First-principles data

LDA predicts that ordered Zr0.5Ti0.5S2 [P-4m2] (P = 4 GPa) has a lattice parameter a of 4.200 angstrom, a lattice parameter c of 6.053 angstrom, a calculated density of 4.158 g/cm3, a mean nearest-neighbour distance of 2.442 angstrom, a min. Ti–1NN distance of 2.405 angstrom and a first-shell Ti bond distance (max.) of 2.405 angstrom.
PBE+U gives GdCuPbSe3 [Pnma] a formation energy per atom of -1.2 eV per atom.
PBE gives Sc2CoMoO6 [C2/m] (remark: doubtful) an avg. NN distance at the Mo site (6 neighbors) of 2.011 angstrom.
PBE+D3(BJ) gives Sn3S2Se4 [C2/m] (C2/m ordering, 33% unlike pairs) a calculated direct band gap of 0.852 eV.
HSE06 predicts that beta-manganese selenide (remark: not the ground state) has a largest local spin magnetic moment μ_spin of 4.534 Bohr magnetons.
PBE gives T′-phase praseodymium cuprate (P = 2.5 GPa) a volume per atom of 13 A^3/atom. Experimentally, Pr2CuO4 (I4/mmm) at ambient pressure has a volume of 13.69 Å³/atom (diffraction).
LDA predicts that a free-standing 2D crystal of SnSSe (in the TiSSe lattice) (remark: doubtful) has an electron work function of 5.1 eV.
GFN1-xTB (tight binding) gives ordered Si0.5Ge0.125Sn0.375 [P2] (under biaxial strain of -1% in the (001) plane) an E_strain of 1.208 meV atom⁻¹ and a ⟨σ∥⟩ (tension positive) of -0.840 GPa.
PBE predicts that VFeBC [Pnma] has a volume per atom of 8 A^3/atom.
PBE0@PBE gives Ba2SrHf3O9 [P4/mmm] a calculated band-gap energy of 6.1 eV.
AM05 gives a free-standing 2D crystal of niobium disulfide (in the NbSe2 lattice) a density of states N(E) averaged over approximately EF ± 0.2 eV of 0.984 states/eV per atom.
GFN1-xTB (tight binding) gives AlB7P8 [Pmm2] a volume per atom of 17 A^3/atom.